When the (11-20) BeMgO2 surface (P3m1, no. 156) (t_film = 6.1 Å) is calculated with HSE06@PBE, the ionization potential (IP) is 6.97 eV.
When lithium (Im-3m, no. 229) is calculated with PBE+D3(BJ), the volume per atom is 18.4 Å3/atom. Measurements on it find a volume of 21.05 Å³/atom (20 K, diffraction).
We ran WC on the (1 0 0) V2Al5 surface (P4/mbm, no. 127) (t_film = 13.4 Å) and found that its density of states within about 0.2 eV of the Fermi energy is 0.868 states/eV per atom.
When In2GaAs3 (I-4m2) is calculated with DFT-PBEsol, the lattice parameter a is 4.206 Å, the lattice parameter c is 17.87 Å, the calculated density is 5.509 g/cm^3, the nearest-neighbor distance averaged over all atoms is 2.557 Å and the minimum nearest-neighbour distance is 2.500 Å.
When P substituting for Si (site 1 of 2) in 4H-SiC (P63mc) (under +1% of biaxial strain in the (0001) plane, 1 in 16) is calculated with DFT (LDA) (remark: doubtful: it includes the strain energy of another functional's geometry), the energy of substitution is 2.00 eV.
When a freestanding sheet of Ga6Se5S is calculated with SCAN (remark: doubtful), the EA is 3.59 eV.
We ran PBE+D3(BJ) on cubic double perovskite cesium silver indium bromide and found that its heat of formation is -1.38 eV atom⁻¹.
We ran DFT-HSE06 on the (100) surface of In3PAs2 (I-4m2) (4.3 Å film) and found that its computed bandgap energy is 2.25 eV. Experimentally, bulk In3PAs2 (alloy, F-43m) has a band gap of 0.7 eV (0 K, transmission edge and photoluminescence).
We ran DFT (LDA) on the neutral carbon interstitial in B20 nickel monosilicide (P2_13, no. 198) (Si-rich limit, 32-atom supercell) (remark: doubtful: it includes the strain energy of another functional's geometry) and found that its formation enthalpy is 2.96 eV.
We ran PET-MAD-S 1.6 (machine-learned potential) on Ge3Si5 (Cm, no. 8) and found that its heat of formation is 0.12 eV atom⁻¹.
We ran DFT-PBE on K2Se3 (Cmc21) and found that its highest phonon frequency at q = 0 for the cell used in the calculation is 235.2 cm-1.
When the (1 1 1) α-tungsten surface (t_film = 14.6 Å) is calculated with DFT-PBE, the density of states within about 0.2 eV of the Fermi energy is 0.438 states/eV per atom.